According to DFT-HSE06, zincblende BeTe (single point on the r2SCAN geometry) (remark: on the structure from r²SCAN, of the electrons alone, at long wavelengths) has a refractive index of 2.60 and a birefringence of 0.000. As measured, BeTe (F-43m) has a refractive index of 2.65 (at 589 nm).

According to revPBE+D3, Ru2MnGe (Fm-3m) has an energy of formation of -0.33 eV per atom.

According to rVV10, rhombohedral Tl₃AsSe₃ (R3m, no. 160) has a lattice constant a of 10.090 Å and a lattice constant c of 7.210 Å. Experimentally, Tl3AsSe3 (R3m) has a = 9.87, c = 7.094 Å (single crystal).

According to optB86b-vdW, tetragonal CsAuBr₃ perovskite has a lattice constant a of 7.700 Å and a lattice constant c of 11.308 Å. As measured, CsAuBr3 (I4/mmm) has a = 7.759, c = 11.308 Å (tetragonal distorted perovskite, powder X-ray diffraction).

At the revTPSS level, Ni3Sn-type LaAl₃ (P6₃/mmc, no. 194) shows a lattice constant a of 6.627 Å and a lattice constant c of 4.591 Å. When LaAl3 (P63/mmc) is measured, a = 6.667, c = 4.616 Å (Ni3Sn type, X-ray powder diffraction).

According to vdW-DF-cx, monoclinic Ba₂CuTeO₆ (C2/m, no. 12) (remark: in its own antiferromagnetic order) has a net moment of 0.00 μB per atom.

According to DFT-PBE, triclinic Tl₄Ta₂S₁₁ (P1̄, no. 2) has an energy of formation of -0.58 eV per atom.

At the r²SCAN0 level, L12 HfRh₃ shows a Debye temperature of 444 K. When HfRh3 (Pm-3m) is measured, the Debye temperature is 400 K (calorimetric, annealed 3 h at 1700 C).

At the HSE06, corrected for spin-orbit coupling level, half-Heusler HfNiSn (F4̄3m, no. 216) shows an energy of formation of -0.72 eV per atom.

At the B3LYP level, D022 VPt3 (I4/mmm) shows a volume of 15.7 Å³ per atom. As measured, it has a volume of 14.36 Å³/atom (diffraction).

At the revPBE+D3 level, orthorhombic CsSCN (Pnma, no. 62) shows an energy of formation of -0.48 eV per atom. When it is measured, the formation enthalpy is -50 kcal/mol, or -0.542 eV/atom (298 K, thiocyanate).

According to r²SCAN0, alpha-InCl (P213) has an energy of formation of -0.99 eV per atom. Measurements on it find a formation enthalpy of -186 kJ/mol, or -0.964 eV/atom (298 K).

According to AM05, cubic Fe₃O₄ has an elastic constant C33 of 243 GPa, an elastic constant C44 of 63.4 GPa and an elastic constant C66 of 63.4 GPa. In the lab, it shows a C44 of 97.1 GPa (magnetite, single crystal, 298 K).

According to PBE0, spinel ZnGa2O4 (Fd-3m) has an isotropic shear modulus of 89.1 GPa, an isotropic Young's modulus of 232 GPa, an isotropic Poisson's ratio of 0.304, an elastic constant C11 of 273 GPa, an elastic constant C12 of 160 GPa and an elastic constant C13 of 160 GPa. Experiment gives it a Young's modulus of 227 GPa (polycrystal).

At the r²SCAN+rVV10 level, paraelectric SbSI shows a volume of 30.1 Å³ per atom. In the lab, SbSI (Pnma) shows a volume of 29.73 Å³/atom (diffraction).

According to DFT-HSE06, cubic perovskite SrGeO₃ has an electronic permittivity of 3.99.

At the rev-vdW-DF2 level, orthorhombic Cs₂AgF₄ (Cmce, no. 64) shows an energy of formation of -2.21 eV per atom.

According to r²SCAN+D4, triclinic K₂Mn(SO₄)₂·2H₂O (P1̄, no. 2) has an energy of formation of -1.67 eV per atom. In the lab, K2Mn(SO4)2(H2O)2 (phase not stated) shows a formation enthalpy of -743.7 kcal/mol, or -1.697 eV/atom (298 K).

At the AM05 level, orthorhombic Mn₂SiO₄ (Pnma, no. 62) shows a longitudinal speed of sound of 6.47 km/s, a transverse speed of sound of 3.15 km/s and a Debye temperature of 464 K. Experimentally, it has a longitudinal speed of sound of 6.99 km/s (300 K, isotropic average, from elastic constants), a transverse speed of sound of 3.634 km/s (300 K, isotropic average, from elastic constants) and a Debye temperature of 535.2 K (olivine, single crystal, 298 K, from elastic constants, Hill average of single-crystal constants, resonance).

According to rev-vdW-DF2, δ-TaN has a lattice constant a of 4.401 Å. As measured, it has a = 4.323 Å (cubic, combustion-synthesized powder).

At the DFT-r2SCAN level, KTP-type RbTiO(PO₄) shows a calculated band gap of 3.55 eV. Experiment gives it an optical gap of 3.35 eV (along b, polarized transmission).

According to PBE+D3, NaCl-type CeS has a bulk modulus of 95 GPa. As measured, CeS (Fm-3m) has a bulk modulus of 82 GPa.

At the revTPSS level, K2CrO4 (Pnma) (remark: without LO-TO splitting) shows a top optical phonon of 942 cm⁻¹.

According to PBE0, orthorhombic BaSm₂ZnO₅ (Pnma, no. 62) (remark: 4f levels left out) has a calculated band gap of 5.31 eV.

According to DFT-r2SCAN, rocksalt EuTe (remark: without LO-TO splitting) has a top optical phonon of 110 cm⁻¹. Experiment gives EuTe (Fm-3m) a highest zone-centre phonon of 110 cm⁻¹ (at 5 K, by far-infrared transmission, on a film).

At the HISS level, cubic PtAs₂ (Pa3̄, no. 205) (single point on the r2SCAN geometry) shows a calculated band gap of 0.89 eV. In experiments on it, the band gap is 0.5 eV (ceramic, thermal gap, approximate, resistivity vs temperature).

According to r²SCAN, Reuss's bound at 300 K, skutterudite LaRu₄Sb₁₂ has a bulk modulus of 99 GPa. When it is measured, the bulk modulus is 98 GPa.

According to BEEF-vdW, corundum-type Rh₂O₃ has a lattice constant a of 5.217 Å and a lattice constant c of 14.088 Å. In the lab, it shows a = 5.108, c = 13.87 Å (corundum, low-temperature modification).

According to RPBE, 3R-ZrCl₂ (remark: it relaxed far from the starting structure) has a volume of 27.6 Å³ per atom. As measured, it has a volume of 21.33 Å³/atom (diffraction).

At the r²SCAN0 level, monoclinic AgAuTe₄ (P2/c, no. 13) shows a calculated least direct gap of 1.69 eV.

According to DFT-r2SCAN, orthorhombic Cs₂ZnSn₃Se₈ (P2₁2₁2₁, no. 19) has an energy of formation of -0.81 eV per atom.

At the DFT-HSE06 level, Fe2TiO4 (Imma) shows a lattice constant a of 5.863 Å, a lattice constant b of 5.952 Å and a lattice constant c of 8.881 Å.